| crystal | symmetry | system | theory | remark | result | experiment |
|---|---|---|---|---|---|---|
| Ag2ZnSiSSe3 | Cm | - | PBEsol | without LO-TO splitting | maximum zone-center phonon frequency (no LO-TO splitting) 457 cm^-1 | - |
| NbWSe4 | Cm | - | r2SCAN | - | electronic density of states near the Fermi level (within about 0.2 eV) 0.425 states/eV per atom | - |
| Au2Ga2Se3S | Pm | lattice fixed to that of Au2Al2Se3S | HSE06+D3 | without LO-TO splitting | maximum zone-center phonon frequency (no LO-TO splitting) 364 cm^-1 | - |
| MgCN2 | R-3m | - | PBE0 | - | calculated smallest direct gap 6.650 eV | - |
| CuO | F-43m | - | PBEsol | - | electronic density of states near the Fermi level (within about 0.2 eV) 1.163 states/eV per atom; average band velocity magnitude at EF 2.847 10⁵ m/s; arithmetic mean of the Voigt and Reuss shear moduli 17.05 GPa; Hill-averaged Young's modulus 49.41 GPa; second-order elastic constant C11 169.6 GPa; second-order elastic constant C12 157.1 GPa | CuO (C2/c): shear modulus = 47 GPa (polycrystal, measured elastic data extrapolated to full density), Young's modulus = 125 GPa (polycrystal, measured elastic data extrapolated to full density) |
| Sc2TiC2 | C2/c | - | optB86b-vdW | - | electronic density of states near the Fermi level (within about 0.2 eV) 0.606 states/eV per atom | - |
| Zr2MoC | P-6m2 | - | r2SCAN+SOC | - | heat of formation -0.26 eV per atom | - |
| YGaAl2N4 | Pmm2 | +3.6% [010] uniaxial strain, lateral dimensions fixed | MACE-MPA-0+D3(BJ) (machine-learned potential) | - | lowest q = 0 optical phonon frequency ν_opt (minus sign if imaginary) 102.7 cm^-1 | - |